r2SCAN run on cubic SmRh3 intermetallic (Pm-3m, cubic) (remark: 4f moments left out) finished: net magnetization = 0.00 μ_B/atom
r2SCAN run on trigonal FeCo3Al2 intermetallic (P-3m1, trigonal) finished: mean energy for a set of vacant lattice sites = 1.66 eV
RPBE run on CrB-type nickel monoboride (111) surface finished: E_ads(H) from RPBE = -0.26 eV
r2SCAN run on monoclinic zinc tungstate (P2/c, monoclinic) finished: optical dielectric constant calculated with r2SCAN = 4.91
r2SCAN+rVV10 run on orthorhombic LaAsS (Pnma, orthorhombic) finished: cell volume per atom = 23.9 Å³ per atom
r2SCAN run on tetragonal bismuth iridium oxide Bi2IrO6 (P42/mnm, tetragonal) finished: net magnetization = 0.00 μ_B/atom
r2SCAN run on hexagonal Nb2MnFe3 intermetallic (P63/mmc, hexagonal) finished: mean energy for a set of vacant lattice sites = 2.28 eV
r2SCAN run on La6Sn3O2 (C2/m) finished: crystallographic density D_x = 5.62 g cm⁻³, E_compound − E_competing phases = 240 meV per atom, cohesive energy per atom = 5.04 eV atom⁻¹, total DOS at the Fermi energy = 0.58 per eV per atom
r2SCAN run on monoclinic Li4Co3Ti3Nb2O16 (Cm, monoclinic) finished: crystallographic density D_x = 4.47 g cm⁻³, E_compound − E_competing phases = 35 meV per atom, cohesive energy per atom = 5.87 eV atom⁻¹
r2SCAN run on tetragonal AgCu2AsSe4 (102) surface (I-42m, tetragonal) finished: hydrogen adsorption energy calculated with the r²SCAN functional = -0.46 eV, chlorine adsorption energy calculated with the r²SCAN functional = -0.02 eV, r²SCAN adsorption energy difference ΔE_H* − ΔE_Cl* = -0.44 eV
r2SCAN+rVV10 run on ThAl2 (P63/mmc), (10-10) surface finished: surface energy σ = 1.53 J m⁻²
r2SCAN+rVV10 run on ZrRh3B (Pm-3m), (310) surface finished: surface energy σ = 2.62 J m⁻²
r2SCAN+D4 run on monoclinic AgC6O2N2H5S (P21/c, monoclinic) finished: cell volume per atom = 10.3 Å³ per atom; vs experimental value: volume 10.81 Å³/atom (293 K, diffraction)
r2SCAN run on rhombohedral scandium hafnium nitride Sc3Hf5N8 (R-3m, rhombohedral), single tungsten impurity atom finished: enthalpy of solution of W = 1.45 eV, solution enthalpy ΔH_sol of W at the solid solubility limit = 1.45 eV, relaxation volume of the W solute = -3.7 Å3
r2SCAN run on rhombohedral manganese scandium oxide MnSc3O6 (R-3, rhombohedral) finished: ΔE_f = -3.40 eV atom⁻¹
r2SCAN+rVV10 run on Mo3S7Cl4 (P21/c) finished: bulk modulus = 19 GPa
r2SCAN run on hexagonal iron aluminum germanide FeAl6Ge2 (P-62m, hexagonal) finished: ΔE_f = -0.02 eV atom⁻¹
HSE06 run on tetragonal silver magnesium gallium sulfide AgMg2GaS4 (I-42m, tetragonal) finished: computed band gap = 3.26 eV
r2SCAN run on orthorhombic InSbSe (Pbam, orthorhombic) finished: crystallographic density D_x = 5.47 g cm⁻³, E_compound − E_competing phases = -15 meV per atom, cohesive energy per atom = 2.96 eV atom⁻¹
r2SCAN run on cubic titanium iridium boride Ti2Ir6B (Fm-3m, cubic) finished: net magnetization = 0.00 μ_B/atom
r2SCAN run on Cd15Be8TaO24 (P1), (-111) surface finished: surface energy σ = 0.78 J m⁻²
r2SCAN run on orthorhombic PtAuAsS2 (Cmc21, orthorhombic), V_S⁰ finished: total magnetic moment change ΔM upon vacancy formation = 0.00 μ_B
r2SCAN run on orthorhombic Pr3Ni4Ga4 intermetallic (Immm, orthorhombic) (remark: 4f moments left out) finished: net magnetization = 0.00 μ_B/atom
r2SCAN run on monoclinic dysprosium zirconium nitride Dy2Zr2N3 (C2/m, monoclinic), V_N⁰ (remark: 4f moments left out) finished: total magnetic moment change ΔM upon vacancy formation = 0.00 μ_B
r2SCAN run on tetragonal lithium rhodium silicide LiRhSi (P4/nmm, tetragonal) finished: elastic shear modulus = 38 GPa, elastic modulus (E) = 97 GPa
HSE06+D3 run on gamma-germanium telluride finished: computed minimum direct band gap = 0.73 eV, computed band gap with SOC = 0.34 eV, crystallographic density D_x = 6.13 g cm⁻³, E_compound − E_competing phases = 8 meV per atom; vs experimental value: GeTe (R3m): optical gap 0.8 eV (crystalline, approximate absorption edge, probably Burstein-shifted above the true gap), density 6.19 g/cm³ (298 K)
r2SCAN run on V5Si3 (I4/mcm) finished: crystallographic density D_x = 5.41 g cm⁻³, E_compound − E_competing phases = 35 meV per atom, cohesive energy per atom = 5.26 eV atom⁻¹, total DOS at the Fermi energy = 0.51 per eV per atom; vs experimental value: density 5.27 g/cm³ (specific gravity)
r2SCAN run on cubic ThAg2Cd intermetallic (Fm-3m, cubic) finished: bulk modulus = 91 GPa
r2SCAN+D4 run on orthorhombic GeAsSe (001) surface (Pnna, orthorhombic) finished: surface energy σ = 0.13 J m⁻²
r2SCANh run on triclinic Zn16Si8O31S (P1, triclinic) finished: net magnetization = 0.00 μ_B/atom
r2SCAN+rVV10, against HSE06's band edges run on hexagonal potassium mercury sulfide K6HgS4 (P63mc, hexagonal), P_S finished: depth ΔE of the deepest defect level from the closer of E_c and E_v = 1.04 eV, donor ionization energy = 1.71 eV, E_A − E_V of the dopant = 1.62 eV
r2SCAN+rVV10 run on tetragonal CuHg2BSe4 (101) surface (I-42m, tetragonal) finished: surface energy σ = 0.40 J m⁻²